DFT results

GeSeSnTe (P4mm), (1 1 0) surface, t_film = 5.9 Å
functional: DFT (PBEsol)
surface energy per unit area: 0.18 J/m²

IrRu (P-3m1), (10-11) surface, t_film = 9.1 Å
functional: DFT (PBEsol)
DOS within ~0.2 eV of EF: 1.251 states/eV per atom

fluorite-type Al2Pt (Fm-3m), (1 1 0) surface, t_film = 8.3 Å
functional: optB86b-vdW
remark: doubtful: it includes the strain energy of another functional's geometry
surface energy per unit area: 1.57 J/m²

CuO2Sn (P4mm)
functional: MACE-MPA-0 (machine-learned potential)
remark: doubtful: it includes the strain energy of another functional's geometry
enthalpy of formation: -0.95 eV per atom

omega-phase Ti, (0001) surface, t_film = 10.4 Å
functional: DFT (PBE)
nearest-neighbor distance averaged over all atoms: 2.706 angstrom
film thickness t from the outermost nuclear positions: 8.178 angstrom
smallest interatomic separation: 2.640 angstrom

C2SiW (R3m), (11-20) surface, t_film = 4.7 Å
functional: DFT (PBE)
E_vac − EF: 4.59 eV

Pb4Se3Te (C2/m)
functional: GFN1-xTB (tight binding)
mean atomic volume: 27.0 A^3/atom

4H-CSi, (10-10) surface, H-passivated thin film, t = 8.0 Å
functional: HSEsol
calculated lowest direct band-gap energy E_dir: 3.668 eV
experimental value: bulk CSi (cubic, F-43m): smallest direct gap 6.0 eV (300 K)

ClIn (Cmcm), (0 0 1) surface, t_film = 20.3 Å
functional: HSE06@PBE
E_vac − E_CBM: 3.15 eV

1T-PtS2
functional: HSE06@PBE
calculated widest band gap in the vicinity of the Fermi level: 0.884 eV
calculated HOMO-LUMO energy gap ΔEHL: 0.884 eV
experimental value: band gap 0.95 eV (layer-type structure)

ClCrO (Pmmn)
functional: r2SCAN+rVV10
a-axis lattice constant: 3.183 angstrom
cell parameter along the b axis: 3.850 angstrom
lattice parameter c: 7.702 angstrom
D_calc: 3.641 g/cm³
nearest-neighbor distance averaged over all atoms: 2.088 angstrom
avg. interlayer spacing: 7.702 angstrom
experimental value: a = 3.179 Å (on the paper's own axes), density 3.5 g/cm³

Bi2Cl5F (I4/mmm)
functional: GLLB-SC
conduction-band effective mass: 0.22 m0

rock-salt ZnO (Fm-3m), (001) surface, 10.7 Å film
functional: DFT (PBEsol)
nearest-neighbor distance averaged over all atoms: 2.124 angstrom
film thickness t from the outermost nuclear positions: 8.580 angstrom
smallest interatomic separation: 2.107 angstrom

CoCuFe2 (Pmmm)
functional: PET-OMat-S (machine-learned potential)
mean atomic volume: 11.4 A^3/atom

AsGa2In2P3 (Amm2)
functional: PET-MAD-S 1.6 (machine-learned potential)
energy relative to the composition-weighted average of In4P3As and Ga4P3As in their Amm2 forms: 25.14 meV/atom

TaW (Cmmm)
functional: AM05
DOS within ~0.2 eV of EF: 0.762 states/eV per atom
average Fermi velocity: 6.280 10⁵ m/s